First-principles data

crystal  space group  observed  method  result
YCl3  C2/m  formation enthalpy -982 kJ/mol (298 K)  HSE06+D3  formation energy -2.59 eV/atom
CePt2  Fd-3m  -  DFT (PBE)  volume 19.6 Å³/atom
vanadium aluminium carbide MAX phase  P63/mmc, #194  formation enthalpy -188 kJ/mol (give or take 0.037, at 298 K, from a reaction's equilibrium temperature)  MS2  formation energy -0.53 eV/atom
LaSbS2Br2  P21/c, #14  -  r2SCAN+D3  lattice constant a 8.791 Å; lattice constant b 9.237 Å; lattice constant c 17.263 Å; cell angle β 104.41 degrees